Simulation summary

PBEsol predicts that AlGaInN3 in P2_1 has a unit-cell parameter a of 5.662 Å, a b lattice parameter of 5.274 Å, a c lattice constant of 5.667 Å, a D_calc of 5.739 g/cm3, an average nearest-neighbor distance of 1.944 Å and a lattice parameter β (conventional cell) of 119.9 °.

PBEsol gives an Al-for-Si substitution in wurtzite SiC ((0001)-oriented, in-plane biaxial strain of -0.75%, 1 of 18 sites doped) a unit-cell parameter a of 3.052 Å, a c lattice constant of 5.085 Å, a mean distance between the dopant and its 4 nearest neighbours of 1.971 Å and a relative change in volume per atom of 0.569 %.

PBE gives a N-for-S substitution (site 3 of 5) in HgCd4S5 in Cm (1 of 15 replaced) a unit-cell parameter a of 7.208 Å, a b lattice parameter of 4.161 Å, a c lattice constant of 17.21 Å, a mean distance between the dopant and its 4 nearest neighbours of 2.214 Å and a relative change in volume per atom of -2.980 %.

rev-vdW-DF2 predicts that NiFe2Se3 in P2_1/m (remark: doubtful) has a unit-cell parameter a of 5.457 Å, a b lattice parameter of 3.619 Å, a c lattice constant of 10.97 Å, a D_calc of 6.245 g/cm3, an average nearest-neighbor distance of 2.299 Å and a lattice parameter β (conventional cell) of 90.97 °.

LDA gives a Sb-for-Ge substitution (site 1 of 2) in GaCuGe2O6 in R3 (1 of 8 replaced) a unit-cell parameter a of 5.022 Å, a c lattice constant of 13.32 Å, a mean distance between the dopant and its 6 nearest neighbours of 2.104 Å and a relative change in volume per atom of 3.595 %.

PBEsol predicts that Zn5MgO6 in R3 has a unit-cell parameter a of 5.609 Å and a c lattice constant of 15.61 Å.

PBE gives a (010) film of PtSi (about 7 Å thick) a unit-cell parameter a of 5.656 Å, a b lattice parameter of 5.993 Å, an average nearest-neighbor distance of 2.396 Å and a height difference Δz between the highest and lowest atoms of 5.423 Å.

r2SCAN gives Sn substituting for Al in In2AlGaP2As2 in Fmm2 (1 in 4) a unit-cell parameter a of 8.209 Å, a b lattice parameter of 8.272 Å, a c lattice constant of 11.66 Å, a mean distance between the dopant and its 4 nearest neighbours of 2.632 Å and a relative change in volume per atom of 2.380 %.

PBEsol gives a Ti-for-In substitution in InScN2 in R-3m (25% Ti doping, in-plane biaxial strain of +1.6%, (0001) orientation (pseudocubic {111})) a unit-cell parameter a of 3.300 Å, a c lattice constant of 15.15 Å, a mean distance between the dopant and its 6 nearest neighbours of 2.222 Å and a relative change in volume per atom of -1.689 %.

r2SCAN predicts that a Pb-for-Hf substitution (site 1 of 4) in NbZrHf4N6 in P3m1 (8.33% Pb substitution) has a unit-cell parameter a of 3.218 Å, a c lattice constant of 15.77 Å, a mean distance between the dopant and its 6 nearest neighbours of 2.484 Å and a relative change in volume per atom of 2.720 %.

PBEsol predicts that WTiO5 in Cc has a unit-cell parameter a of 12.49 Å, a b lattice parameter of 4.826 Å and a c lattice constant of 5.435 Å.

PBEsol predicts that TiZrSi4 in F222 has a unit-cell parameter a of 4.923 Å, a b lattice parameter of 8.420 Å and a c lattice constant of 8.727 Å.

r2SCAN gives InGaS3 in R3c a unit-cell parameter a of 6.386 Å and a c lattice constant of 17.16 Å.

PBEsol predicts that SnK2O3 in Pnma has a unit-cell parameter a of 5.768 Å, a b lattice parameter of 10.36 Å, a c lattice constant of 6.989 Å, a D_calc of 3.896 g/cm3, an average nearest-neighbor distance of 2.218 Å and an average distance d_avg from Sn to the 5 nearest atoms of 2.055 Å. When it is measured, a = 5.74, b = 10.34, c = 7.14 Å (diffraction, on the paper's own axes) and the density is 3.83 g/cm³ (X-ray density, X-ray diffraction).

r2SCAN predicts that an Al-for-Ge substitution (next to 6 Co and 3 Ti) in Co3Ti3Ge2Si in P3 (1 of 6 replaced) has a unit-cell parameter a of 6.039 Å, a c lattice constant of 3.779 Å, a mean distance between the dopant and its 9 nearest neighbours of 2.499 Å and a relative change in volume per atom of 0.205 %.

PBEsol gives a C-for-N substitution in AlGaNAs in P3m1 (1 of 9 replaced) a unit-cell parameter a of 3.501 Å, a c lattice constant of 6.040 Å, a mean distance between the dopant and its 4 nearest neighbours of 2.032 Å and a relative change in volume per atom of -0.298 %.

PBEsol predicts that an Ag-for-Pd substitution in PdHfSi in Pnma (1 of 8 replaced) has a unit-cell parameter a of 6.532 Å, a b lattice parameter of 3.878 Å, a c lattice constant of 7.548 Å, a mean distance between the dopant and its 12 nearest neighbours of 2.835 Å and a relative change in volume per atom of 0.704 %.

PBE gives TiZrSn2O6 in R3m a unit-cell parameter a of 5.777 Å and a c lattice constant of 14.46 Å.

PBE gives PbSbO2Br in I4mm a unit-cell parameter a of 3.932 Å, a c lattice constant of 13.31 Å, a D_calc of 7.117 g/cm3, an average nearest-neighbor distance of 2.474 Å and a minimum atomic pair distance r_min of 2.186 Å.

PBE gives a Ge-for-Bi substitution in BiScO2Te in I4mm (1 of 5 replaced) a unit-cell parameter a of 3.823 Å, a c lattice constant of 12.74 Å, a mean distance between the dopant and its 4 nearest neighbours of 2.125 Å and a relative change in volume per atom of -0.272 %.

rev-vdW-DF2 gives a Br-for-S substitution in MoWSTe3 in P3m1 (1 of 4 replaced) a unit-cell parameter a of 3.464 Å, a c lattice constant of 13.71 Å, a mean distance between the dopant and its 3 nearest neighbours of 2.665 Å and a relative change in volume per atom of 2.069 %.

PBEsol predicts that SnCdS3 in R32 has a unit-cell parameter a of 6.598 Å and a c lattice constant of 17.50 Å.

PBE gives PdSe in P42/m a unit-cell parameter a of 6.839 Å and a c lattice constant of 7.009 Å. Experimentally, PdSe (P42/m) has a = 6.73, c = 6.91 Å (B34).

PBEsol gives O substituting for N (next to 3 Si) in Hf3Si3N8 in R3 (1 in 16) a unit-cell parameter a of 9.197 Å, a c lattice constant of 6.682 Å, a mean distance between the dopant and its 3 nearest neighbours of 1.881 Å and a relative change in volume per atom of 1.637 %.